First-principles data

Task: estimate the r2SCAN meta-GGA result for Mg3Ca (Fm-3m, no. 225).
Answer: G_Hill 19.14 GPa, VRH Young's modulus 47.98 GPa, elastic constant C11 44.06 GPa, elastic constant C12 26.63 GPa, elastic constant C44 32.18 GPa and Poisson's ratio (Voigt–Reuss–Hill average) 0.254

Q: What does PET-OMat-S (machine-learned potential) give for TaNb4VC3 (P3m1, no. 156)?
A: The G_Hill is 85.43 GPa, the VRH Young's modulus is 226.2 GPa, the elastic constant C11 is 388.5 GPa, the elastic constant C12 is 122.7 GPa, the elastic constant C13 is 127.5 GPa and the elastic constant C33 is 391.0 GPa.

Task: estimate the DFT (PBEsol) result for CaMg2NAs (P4/mmm, no. 123).
Answer: G_Hill 65.44 GPa, VRH Young's modulus 154.3 GPa, elastic constant C11 168.1 GPa, elastic constant C12 58.59 GPa, elastic constant C13 27.37 GPa and elastic constant C33 161.9 GPa

Task: estimate the PET-OMAD-S (machine-learned potential) result for BaRu2AsP (I4mm, no. 107).
Answer: G_Hill 46.31 GPa, VRH Young's modulus 117.4 GPa, elastic constant C11 183.1 GPa, elastic constant C12 69.28 GPa, elastic constant C13 55.66 GPa and elastic constant C33 87.73 GPa

Task: estimate the MACE-MPA-0 (machine-learned potential) result for Zr4CO (P2/m).
Answer: G_Hill 65.54 GPa, VRH Young's modulus 170.3 GPa, Poisson's ratio (Voigt–Reuss–Hill average) 0.299, polycrystalline longitudinal sound velocity 5.885 km s⁻¹, aggregate shear-wave velocity VS 3.149 km s⁻¹ and Debye temperature from elastic constants 411.7 K

Task: estimate the MACE-MPA-0 (machine-learned potential) result for Sr4Zn3HgAs4 (P1, no. 1).
Answer: G_Hill 17.05 GPa, VRH Young's modulus 44.80 GPa, Poisson's ratio (Voigt–Reuss–Hill average) 0.314, polycrystalline longitudinal sound velocity 3.407 km s⁻¹, aggregate shear-wave velocity VS 1.775 km s⁻¹ and Debye temperature from elastic constants 197.7 K

Task: estimate the MACE-MPA-0 (machine-learned potential) result for TiPdAg2 (Pmmn, no. 59).
Answer: G_Hill 41.87 GPa, VRH Young's modulus 112.6 GPa, Poisson's ratio (Voigt–Reuss–Hill average) 0.344, polycrystalline longitudinal sound velocity 4.373 km s⁻¹, aggregate shear-wave velocity VS 2.131 km s⁻¹ and Debye temperature from elastic constants 279.1 K

Q: What does PET-OMat-S (machine-learned potential) give for Sc3Co2Ga (P4/mmm, no. 123)?
A: The G_Hill is 48.39 GPa, the VRH Young's modulus is 124.7 GPa, the elastic constant C11 is 165.1 GPa, the elastic constant C12 is 66.75 GPa, the elastic constant C13 is 76.12 GPa and the elastic constant C33 is 122.3 GPa.

Task: estimate the PET-OMat-S (machine-learned potential) result for CaMgNb2B8 (Immm, no. 71).
Answer: G_Hill 161.5 GPa, VRH Young's modulus 381.1 GPa, Poisson's ratio (Voigt–Reuss–Hill average) 0.180, polycrystalline longitudinal sound velocity 9.454 km s⁻¹, aggregate shear-wave velocity VS 5.908 km s⁻¹ and Debye temperature from elastic constants 897.4 K

Q: What does PET-MAD-S 1.6 (machine-learned potential) give for Be2CdSe2Te (Cmc21)?
A: The G_Hill is 31.21 GPa, the VRH Young's modulus is 79.73 GPa, the Poisson's ratio (Voigt–Reuss–Hill average) is 0.277, the polycrystalline longitudinal sound velocity is 4.406 km s⁻¹, the aggregate shear-wave velocity VS is 2.445 km s⁻¹ and the Debye temperature from elastic constants is 289.1 K.

Q: What does SevenNet-l3i5+D3(BJ) (machine-learned potential) give for YScIn2N4 (P4mm, no. 99)?
A: The G_Hill is 97.59 GPa, the VRH Young's modulus is 248.3 GPa, the elastic constant C11 is 303.9 GPa, the elastic constant C12 is 105.9 GPa, the elastic constant C13 is 124.3 GPa and the elastic constant C33 is 322.2 GPa.

Q: What does MACE-MPA-0+D3(BJ) (machine-learned potential) give for AgAlTe2 (P3m1)?
A: The G_Hill is 8.33 GPa, the VRH Young's modulus is 23.80 GPa, the elastic constant C11 is 71.77 GPa, the elastic constant C12 is 46.46 GPa, the elastic constant C13 is 41.84 GPa and the elastic constant C33 is 100.4 GPa.

Task: estimate the PET-MAD-S 1.6 (machine-learned potential) result for Li2CdSiSeS2Te (P1).
Answer: G_Hill 17.65 GPa, VRH Young's modulus 45.95 GPa, maximum zone-centre phonon frequency ω_max of the modelled cell 500.8 1/cm, energy relative to the composition-weighted average of Li2CdSiSe3Te and Li2CdSiS3Te in their Cm forms -2.039 meV/atom, Poisson's ratio (Voigt–Reuss–Hill average) 0.302 and polycrystalline longitudinal sound velocity 4.069 km s⁻¹

Task: estimate the SevenNet-0 (machine-learned potential) result for AgZn2InS4 (I-42m, no. 121).
Answer: G_Hill 20.54 GPa, VRH Young's modulus 55.28 GPa, elastic constant C11 74.87 GPa, elastic constant C12 50.30 GPa, elastic constant C13 51.52 GPa and elastic constant C33 81.94 GPa

Task: estimate the r2SCAN meta-GGA result for GaSb.
Answer: G_Hill 33.96 GPa, VRH Young's modulus 84.06 GPa, elastic constant C11 86.30 GPa, elastic constant C12 36.93 GPa and elastic constant C44 42.06 GPa
Experimentally, GaSb (F-43m) has a shear modulus of 34.2 GPa (isotropic average of measured elastic constants), a Young's modulus of 76 GPa (sphalerite), a C11 of 88.34 GPa (single crystal, 300 K), a C12 of 40.4 GPa (single crystal, 298 K, adiabatic) and a C44 of 43.22 GPa (zinc blende, single crystal, 296 K, ultrasound).

Task: estimate the MACE-MPA-0+D3(BJ) (machine-learned potential) result for K2CuIrH6 (P-3m1).
Answer: G_Hill 15.10 GPa, VRH Young's modulus 39.14 GPa, elastic constant C11 46.18 GPa, elastic constant C12 18.80 GPa, elastic constant C13 3.99 GPa and elastic constant C33 173.4 GPa